Calculations on Sn$_3$Ge$_3$As$_8$ (R$\bar{3}$m) with r2SCAN yield a lattice parameter along the a axis of 7.953 Å, a lattice constant c of 18.82 Å, a calculated density of 5.669 g/cm^3, a mean distance to the closest neighbouring atom of 2.569 Å, a shortest Ge–X distance (X in the first shell) of 2.478 Å and a maximum first-shell Ge–neighbour separation r$_{max}$ of 2.631 Å. Calculations on Ru5Si3 (Pbam) with PBEsol yield a lattice parameter along the a axis of 5.208 Å, a cell parameter along the b axis of 9.768 Å, a lattice constant c of 4.013 Å, a calculated density of 9.592 g/cm^3, a mean distance to the closest neighbouring atom of 2.421 Å and a shortest Si–X distance (X in the first shell) of 2.367 Å. Calculations on SnGe$_3$Si$_2$N$_8$ (Imm2) (+1% biaxial strain in the (001) plane) with PBEsol yield a lattice parameter along the a axis of 5.854 Å, a cell parameter along the b axis of 5.896 Å, a lattice constant c of 8.156 Å, a calculated density of 5.955 g/cm^3, a mean distance to the closest neighbouring atom of 1.922 Å and a shortest Si–X distance (X in the first shell) of 1.868 Å. Calculations on MnAs (P63/mmc) with PBEsol yield a lattice parameter along the a axis of 3.575 Å, a lattice constant c of 5.351 Å, a calculated density of 7.283 g/cm^3 and a mean distance to the closest neighbouring atom of 2.459 Å. Measurements on MnAs (P63/mmc) find a = 3.71, c = 5.69 Å (NiAs type) and a density of 6.17 g/cm³ (powder, 293 K). With PBE, we obtain for PdPt$_3$Si$_4$ (Pm) (-2.4% biaxial strain in the (001) plane) a lattice parameter along the a axis of 5.512 Å, a cell parameter along the b axis of 3.506 Å, a lattice constant c of 6.177 Å, a calculated density of 11.18 g/cm^3, a mean distance to the closest neighbouring atom of 2.432 Å and a shortest Pd–X distance (X in the first shell) of 2.432 Å. With rev-vdW-DF2, we obtain for SnGe$_3$Se$_4$ (Pm) a lattice parameter along the a axis of 4.417 Å, a cell parameter along the b axis of 3.964 Å, a lattice constant c of 11.21 Å, a calculated density of 5.520 g/cm^3, a mean distance to the closest neighbouring atom of 2.615 Å and a conventional-cell β of 90.44 degrees. Calculations on SnGe$_4$Se$_5$ (Cm) (-2% biaxial strain in the (001) plane) with PBEsol yield a lattice parameter along the a axis of 6.749 Å, a cell parameter along the b axis of 19.53 Å, a lattice constant c of 4.069 Å, a calculated density of 5.951 g/cm^3, a mean distance to the closest neighbouring atom of 2.655 Å and a shortest Se–X distance (X in the first shell) of 2.637 Å. With PBEsol, we obtain for TiZr$_3$O$_8$ (I$\bar{4}$2m) a lattice parameter along the a axis of 5.025 Å, a lattice constant c of 10.38 Å, a calculated density of 5.694 g/cm^3, a mean distance to the closest neighbouring atom of 1.980 Å, a shortest O–X distance (X in the first shell) of 1.854 Å and a maximum first-shell O–neighbour separation r$_{max}$ of 2.191 Å. With PBE+U, we obtain for Rb3B2V3O12 (P31m) a lattice parameter along the a axis of 8.254 Å and a lattice constant c of 5.426 Å. Calculations on Ni$_5$CuO$_8$ (R$\bar{3}$m) with PBE+U yield a lattice parameter along the a axis of 5.839 Å and a lattice constant c of 14.38 Å. Calculations on AlGaPSb (Pmm2) with PBEsol yield a lattice parameter along the a axis of 4.091 Å, a cell parameter along the b axis of 4.096 Å, a lattice constant c of 5.806 Å, a calculated density of 4.257 g/cm^3, a mean distance to the closest neighbouring atom of 2.462 Å and a shortest Sb–X distance (X in the first shell) of 2.596 Å. Calculations on Al$_2$Ga$_3$As$_4$Sb (R3m) (+1.6% biaxial strain in the (0001) plane) with PBEsol yield a lattice parameter along the a axis of 4.140 Å, a lattice constant c of 49.57 Å, a calculated density of 4.636 g/cm^3, a mean distance to the closest neighbouring atom of 2.477 Å, a shortest Al–X distance (X in the first shell) of 2.469 Å and a maximum first-shell Al–neighbour separation r$_{max}$ of 2.663 Å. With PBEsol, we obtain for Pt2Mo-type Ni$_2$V (+3% uniaxial strain along [100]) a lattice parameter along the a axis of 2.572 Å, a cell parameter along the b axis of 3.433 Å, a lattice constant c of 7.531 Å, a calculated density of 8.407 g/cm^3, a mean distance to the closest neighbouring atom of 2.483 Å and a shortest V–X distance (X in the first shell) of 2.487 Å. Experiment gives Ni2V (Immm) a = 2.559, b = 3.549, c = 7.641 Å (diffraction, on the paper's own axes). With PBEsol, we obtain for Zn$_3$MgO$_4$ (P3m1) (-1.2% biaxial strain in the (0001) plane) a lattice parameter along the a axis of 3.212 Å, a lattice constant c of 10.49 Å, a calculated density of 5.036 g/cm^3, a mean distance to the closest neighbouring atom of 1.965 Å, a shortest Mg–X distance (X in the first shell) of 1.952 Å and a maximum first-shell Mg–neighbour separation r$_{max}$ of 1.977 Å. Calculations on w-BN (P63mc) (-3% biaxial strain in the (0001) plane) with PBEsol yield a lattice parameter along the a axis of 2.466 Å, a lattice constant c of 4.219 Å, a calculated density of 3.710 g/cm^3, a mean distance to the closest neighbouring atom of 1.521 Å, a shortest N–X distance (X in the first shell) of 1.521 Å and a maximum first-shell N–neighbour separation r$_{max}$ of 1.573 Å. Measurements on unstrained BN (wurtzite, P63mc) find a = 2.55 Å (300 K) and a density of 3.49 g/cm³ (calculated from X-ray data). With PBEsol, we obtain for Ti$_2$AgScO$_6$ (I$\bar{4}$2m) a lattice parameter along the a axis of 5.232 Å, a lattice constant c of 7.787 Å, a calculated density of 5.369 g/cm^3 and a mean distance to the closest neighbouring atom of 2.026 Å.